First-principles data

compound	space group	system	theory	remark	result	experimental value
InGaZnO4 (R3m) with Al on 4% of the Zn sites (4.9×10²⁰ cm⁻³)	-	crystal with Ga and Zn in separate layers, periodic array of neutral dopants, at the undoped r2SCAN lattice, no spin-orbit coupling	DFT-r2SCAN	not checked against measurements	shift of the valence band edge on doping (aligned at the host's cores) -0.027 eV; spectral weight kept by the valence band edge 88 %; share of the valence band edge on Al 0.0 %; shift of the conduction band edge on doping (aligned at the host's cores) -0.019 eV; spectral weight kept by the conduction band edge 100 %; share of the conduction band edge on Al 0.2 %	-
Gd-doped m-Hf0.5Zr0.5O2 (P21/c), 18.8 cat% Gd, with 4.69% compensating O vacancies	-	fully relaxed, single Hf13Zr13Gd6O61 SQS	r2SCAN+rVV10	-	mean Born effective charge of Gd 3.95 e; mean Born effective charge of Hf 5.13 e; mean Born effective charge of Zr 5.12 e; mean Born effective charge of O -2.57 e	-
wurtzite ZnO doped with 4.17% Ca on the cation sites	-	zero pressure, one Zn46Ca2O48 SQS, single-domain state	r2SCAN+rVV10	-	clamped-ion piezoelectric constant e33 -0.67 C/m²; internal-strain part of the piezoelectric constant e33 2.06 C/m²; clamped-ion elastic constant C33 301 GPa	-
SiO2(101) (α-cristobalite, NH2 coverage 4.9 nm⁻²)	-	inhibitor layer of butanethiol (bound by BuSH + NH2* → C4H9S* + NH3), 1.63 nm² of surface per supercell	rev-vdW-DF2//r2SCAN+rVV10	r2SCAN+rVV10 missed its lab check on layers' densities and losses; the slab has a lower form; this layer may not form	reaction energy per added molecule (from 3.7 to 4.3 per nm²) -0.20 eV; reaction energy per added molecule (from 4.3 to 4.9 per nm²) -0.27 eV	-
amorphous HfO2 with 6.7 OH per nm²	-	surface O atom (bonded to Hf, and to Si of the adsorbate; accepting an H bond from O; level with the adsorbate-free surface's top heavy atom) beside the adsorbed product of the step O-H* + SiMe3(NMe2) → O-SiMe3* + HNMe2, coverage 0.84 per nm²	r2SCAN ΔSCF on r2SCAN+rVV10 geometries	its lab check passed, but had no case like this; one small patch, and a learned potential made the glass; the product may have lower forms	core-level O 1s binding energy (from the vacuum level of the adsorbate-free surface, calibrated to one measured line) 534.89 eV; core-level O 1s binding-energy shift (relative to the substrate's own line) 0.54 eV; initial-state part of the O 1s shift (relative to the substrate's own line) -0.19 eV; final-state (screening) part of the O 1s shift (relative to the substrate's own line) 0.73 eV	-
MoN	Pnma	Ag migration by the vacancy mechanism, on Mo's site, paired with a vacancy of Mo, axes b < c < a	PBEsol on r2SCAN geometries	the same calculation in r2SCAN missed its lab check; the perfect host can distort, which makes this less sure; a structure wasn't relaxed in its final electronic state	activation energy of diffusion at a fixed vacancy concentration 2.75 eV	-
adsorbate-free Mo (110) facet	-	C atom (bonded to 3 H and C) of intact adsorbed acetic acid, adsorbed at a surface density of 0.89 × 10¹⁴ per cm²	r2SCAN ΔSCF on r2SCAN+rVV10 geometries	not checked against measurements	core-level C 1s binding-energy shift (relative to C bonded to 3 H and C in gaseous AcOH, after adding the adsorbate-free surface's work function) -1.84 eV; initial-state part of the C 1s shift (relative to C bonded to 3 H and C in gaseous AcOH, after adding the adsorbate-free surface's work function) 0.47 eV; final-state (screening) part of the C 1s shift (relative to C bonded to 3 H and C in gaseous AcOH, after adding the adsorbate-free surface's work function) -2.31 eV	-
AlF3/α-AlF3(01-12) with one AlF3 unit added	-	reaction Al* + 3 F* + 2 Hacac(g) → AlF(acac)2(g) + 2 HF(g) at the added Al atom (originally bonded to 5 F), periodic surface cell, 1.92 nm² in area	HSE06-D3(BJ)//r2SCAN+rVV10	r2SCAN+rVV10 missed its lab check on which materials etch	overall reaction energy per atom removed 2.09 eV	-
Ag2CdMg	Fm-3m	-	RPBE	-	lattice constant a 6.810 Å	a = 6.639 Å (diffraction)
non-crystalline In–Ga–Zn oxide with [In]:[Ga]:[Zn] = 2:1:1	-	In atom (bonded to 6 O; 2.66 Å from the defect) at interstitial H (charge -1; as a hydroxyl; nearest metals Ga at 2.4 Å, In at 2.7 Å, In at 2.7 Å, In at 2.8 Å and In at 2.8 Å)	DFT-r2SCAN	such values missed their lab check, which had only other elements; a learned potential made the glass; metals trap two of the electrons, and in HSE06 such forms are almost never as stable as charge +1	quadrupole coupling C_Q of ¹¹⁵In 274 MHz; field-gradient asymmetry η 0.58	-
the aqueous cleavage of the Si-Ge bond of SiH2(OH)-Ge(SiH3)3 (a cluster model of SiGe) by water	-	3 further explicit waters, in pure water, associative path	ωB97M-V/SMD//B3LYP-D4	this method missed its lab check	Gibbs energy of the reactant complex relative to the separated reactants (25 °C) 15.2 kJ/mol; Gibbs energy of the first intermediate relative to the separated reactants (adduct, 25 °C) 47.6 kJ/mol; Gibbs energy of the second transition state relative to the separated reactants (Si-Ge breaks and H transfer, 25 °C) 55.1 kJ/mol; Gibbs energy of the second intermediate relative to the separated reactants (with the bond broken and a new group on the center, 25 °C) 35.1 kJ/mol; Gibbs energy of the third transition state relative to the separated reactants (H transfer, 25 °C) 41.6 kJ/mol; Gibbs energy of the product complex relative to the separated reactants (25 °C) -60.3 kJ/mol	-
cluster of 5 Mo atoms on the bare MgO(100) surface	-	lowest-energy geometry found, no chemical reaction with the support	DFT-PBEsol	the same calculation in r2SCAN+rVV10 missed its lab check; the program warned about an electronic state	binding energy per atom against isolated adatoms (positive if bound) 3.55 eV; energy to detach one atom as an isolated adatom 4.37 eV; energy per atom relative to the bulk metal 2.98 eV; binding energy per atom against free atoms (positive if bound) 4.14 eV; energy to split into adsorbed clusters of 3 and 2 atoms 4.49 eV	-
non-crystalline In–Ga–Zn oxide with [In]:[Ga]:[Zn] = 1:1:4	-	O atom (bonded to 1 Ga and 2 Zn; 3.94 Å from the defect) at an O vacancy (charge +2; the missing O was bonded to 1 In and 3 Zn; nearest metals Zn at 1.9 Å, Zn at 2.1 Å, In at 2.2 Å, Zn at 2.5 Å and Zn at 3.6 Å)	LAK on r2SCAN geometries	such values missed their lab check; a learned potential made the glass	quadrupole coupling C_Q of ¹⁷O 4.65 MHz	-
(0001)-oriented α-Al2O3 with its surface hydroxylated to 15.3 bridging OH per nm²	-	adsorbed product of the step O-H* + AlEt3 → O-AlEt2* + C2H6, adsorbed at a surface density of 0.73 × 10¹⁴ per cm²	r2SCAN on r2SCAN+rVV10 geometries	the product may have lower forms	shift of the vacuum level by the adsorbate (relative to the adsorbate-free surface) 0.61 eV	-
clean Si0.75Ge0.25(001)-2×1	-	band of the rock of SiH2 bonded to Si (mixed with the wag of SiH2 bonded to Si; one mode per cell) at the reacting site after the step Si2H6(g) → Si2H5* + H* (at the two atoms of one dimer (bare Si and bare Si)), computational cell 2.4 nm² in area	rev-vdW-DF2	not checked against measurements; the product may have lower forms	infrared intensity (per cell, field normal to the surface) 13 km/mol	-
bare TiN(100)	-	full inhibitor layer of diethyl sulfide (bound by Et2S → C2H5S* + C2H5*), 1.78 nm² cell, 2.2 molecules per nm²	r2SCAN+rVV10	-	mean length of the S-Ti bonds to the surface 2.55 Å; mean Bader charge of a molecule's largest adsorbed fragment -0.54 e; change in the cell's dipole moment from the uninhibited surface (positive if its positive end points outward) -1.16 e Å	-
V_O with 2 N substituting for 2 adjacent O, near the amorphous Al2O3/amorphous InGaZnO4 interface	-	distance from interface 1 into the amorphous InGaZnO4: 1.5 Å	DFT-HSE06	one site in one model; this method missed its lab check	isotropic N-14 hyperfine coupling of the atom with the most spin (charge state +3) 29.0 MHz	-
W single atom + V_S(top) in free-standing 1T-HfS2 monolayer	-	adsorbed from above, 47-atom sheet supercell	r2SCAN+rVV10	-	highest filled level relative to the vacuum (on the atom's side) -5.51 eV; lowest empty level relative to the vacuum (on the atom's side) -4.69 eV	-
CH3C(NH)NH2 adsorbed on Al/Co-terminated CoAl(110)	-	-	detailed balance with unit sticking on r2SCAN+rVV10//rev-vdW-DF2	the same calculation in rev-vdW-DF2 missed its lab check on binding energies; the slab's lower magnetic state isn't used	log10 of the desorption rate constant in s⁻¹ (200 °C) -2.8; log10 of the desorption rate constant in s⁻¹ (300 °C) 1.0; log10 of the desorption rate constant in s⁻¹ (400 °C) 3.7	-
Zn at the Rh(111)/β-Si3N4(0001) coincidence interface	-	solute replacing Rh, d = 3.3 Å from the interface plane, solute density 1/1.56 nm⁻², coincidence cell 25:3, twist 30°, ε(Si3N4) = 2%, 2%	DFT-r2SCAN	not checked against measurements; an idealized interface, with no sites tried inside the Si3N4	segregation energy from a substitutional site in bulk Rh (negative if bound) -0.29 eV	-
gas-phase reaction GaBr3(C2H4) → GaBr3 + C2H4	-	-	ωB97M-V//PBE0-D3(BJ)	this method missed its lab check; a ligand is only loosely held	bond dissociation enthalpy at 298 K 38.2 kJ/mol; Gibbs energy of reaction at 298 K and 1 bar -1 kJ/mol; Gibbs energy of reaction at 500 K and 1 bar -29 kJ/mol; Gibbs energy of reaction at 700 K and 1 bar -57 kJ/mol	-
perovskite NaTaO3	-	(001) film at +1% biaxial strain, space group P21/m, pseudocubic axes a ≤ b	PBEsol on r2SCAN+rVV10 geometries	not checked against measurements	mean Born effective charge of Na along a 1.09 e; mean Born effective charge of Na along b 1.08 e; mean Born effective charge of Na along c 1.08 e; mean Born effective charge of Ta along a 8.37 e; mean Born effective charge of Ta along b 8.35 e; mean Born effective charge of Ta along c 8.34 e	-
gas-phase electron-impact dissociative ionization e + GaHF → GaF⁺ + H + 2e	-	-	PBE0-D3(BJ)//ωB97X-D3(BJ)	not checked against measurements	thermochemical threshold energy at 0 K 11.34 eV	-
elementary step HCO* + * → CO* + H* on Ni(111)	-	-	r2SCAN+rVV10//rev-vdW-DF2	not checked against measurements	reaction energy (each species adsorbed separately) -1.22 eV	-